Crystal & Symmetry & System & Functional & Remark & Result & experiment \\
\hline
Zn3Se2Te & Imm2 & -1.5% biaxial strain in the (001) plane & DFT (r2SCAN) & - & longest distance from Zn to its first shell of neighbours 2.623 Å; strain normal to the (001) plane 1.701 % & - \\
Cu$_{4}$CdS$_{4}$Se & R3m, rhombohedral & - & DFT-PBEsol & without LO-TO splitting & highest zone-center phonon 321 cm-1 & - \\
Al$_{2}$AgLiTeSe$_{3}$ & Cm, monoclinic & - & DFT (r2SCAN) & - & highest zone-centre vibration of the computed cell 398.1 cm⁻¹; energy of mixing from LiAgAl2Se4 and LiAgAl2Te4 in the I-42m structure 9.943 meV/atom & - \\
half-Heusler PtTiGe & - & - & LAK & - & volume 18.0 Å³/atom & - \\
high-pressure clinoenstatite (MgSiO$_{3}$) & C2/c, monoclinic & at 8 GPa & optPBE-vdW & - & theoretical band gap 4.95 eV & MgSiO3 (enstatite, Pbca) at ambient pressure: band gap 8.8 eV (300 K, normal-incidence specular reflectance) \\
Co$_{3}$VS$_{4}$ & P$\bar{4}$3m, cubic & - & DFT (r2SCAN) & - & lowest optical phonon at the zone centre (negative if imaginary) 118.3 cm⁻¹ & - \\
ZnNi2AuN & P4/mmm & on the lattice of MgNi2AuN & DFT (r2SCAN) & without LO-TO splitting & highest zone-center phonon 539 cm-1 & - \\
CaBaAs$_{2}$ & P$\bar{6}$m2, hexagonal & +1% uniaxial strain along [1-100] & SG4 & - & theoretical band gap 0.00 eV & - \\
Ga$_{3}$Cu$_{2}$Ca & P6/mmm, hexagonal & - & r²SCAN+SOC & - & volume 16.5 Å³/atom & - \\
CuAu$_{2}$Fe & P4/mmm, tetragonal & - & DFT (r2SCAN) & without LO-TO splitting & highest zone-center phonon 213 cm-1 & - \\
Sr$_{2}$BaS$_{3}$ & Immm, orthorhombic & - & hybrid DFT (HSE06) & - & lowest optical phonon at the zone centre (negative if imaginary) 84.89 cm⁻¹ & - \\
In$_{5}$As$_{2}$Sb$_{3}$ & R3m, rhombohedral & -0.75% biaxial strain in the (11-20) plane & DFT (r2SCAN) & without LO-TO splitting & highest zone-center phonon 212 cm-1 & - \\
GaIn$_{3}$N$_{2}$As$_{2}$ & Cm, monoclinic & - & DFT (LDA) & - & theoretical band gap 0.00 eV & - \\
NbTaNa$_{2}$O$_{6}$ & Imm2, orthorhombic & - & DFT (r2SCAN) & - & volume 12.4 Å³/atom & - \\
Ni$_{3}$As$_{2}$O$_{8}$ & P$\bar{1}$, triclinic & - & DFT-PBEsol & - & bulk modulus 97 GPa & - \\
AgPt$_{3}$ & I4/mmm, tetragonal & - & DFT-PBEsol & - & volume 15.3 Å³/atom & AgPt3 (Pm-3m): volume 14.83 Å³/atom (diffraction) \\